ZrNb2C2 (Immm) by r²SCAN+SOC => density of states within about 0.2 eV of the Fermi energy 0.297 states/eV per atom
Al₄GaCo₅ (P4/mmm) by HSE => density of states within about 0.2 eV of the Fermi energy 0.227 states/eV per atom, G_VRH 145.2 GPa, Hill-averaged Young's modulus 352.3 GPa, C11 373.0 GPa, C12 119.8 GPa, C13 121.4 GPa
SnTe (P6₃/mmc) by SCAN => density of states within about 0.2 eV of the Fermi energy 0.156 states/eV per atom, average electron speed at the Fermi level 6.209 10⁵ m/s
BaZnSi (P63/mmc), +1.2% biaxial strain in the (10-10) plane by AM05 => density of states within about 0.2 eV of the Fermi energy 0.310 states/eV per atom
Ag₄Mg₂CaSr (Pmm2), under biaxial strain of +1.2% in the (010) plane by AM05 => density of states within about 0.2 eV of the Fermi energy 0.462 states/eV per atom
Ir₂PtCoSi₄ (Pm) by GGA-PBEsol => density of states within about 0.2 eV of the Fermi energy 0.257 states/eV per atom
Ge₂HgS₂Te (P3̄m1), at a pressure of 1.5 GPa by r²SCAN => density of states within about 0.2 eV of the Fermi energy 0.160 states/eV per atom
Fe₂Mn₄GeSi (P4̄m2), under biaxial strain of -3.6% in the (001) plane by r²SCAN (remark: doubtful) => density of states within about 0.2 eV of the Fermi energy 0.308 states/eV per atom, spin polarisation in the vicinity of the Fermi level 96.63 %, highest spin magnetic moment among all atomic sites 2.761 μ_B
Ga₅CoY (P4/mmm), under biaxial strain of +2.25% in the (001) plane by r²SCAN+rVV10 => density of states within about 0.2 eV of the Fermi energy 0.266 states/eV per atom
CoLaGe₂ (Cmcm) by MS2 => density of states within about 0.2 eV of the Fermi energy 0.529 states/eV per atom
gamma′-Ni3Al (Pm-3m), -1% biaxial strain in the (001) plane by HSE => density of states within about 0.2 eV of the Fermi energy 0.213 states/eV per atom, spin polarisation in the vicinity of the Fermi level 14.52 %, highest spin magnetic moment among all atomic sites 0.564 μ_B [observed: unstrained Ni3Al (cubic Cu3Au type (L1_2), Pm-3m): ordered moment = 0.075 μB (for Ni, magnetisation)]
GaAlFe₆B (P6̄), spin polarization neglected by r²SCAN => density of states within about 0.2 eV of the Fermi energy 1.681 states/eV per atom, E − E_FM (reference started ferromagnetic) 857.3 meV per Fe atom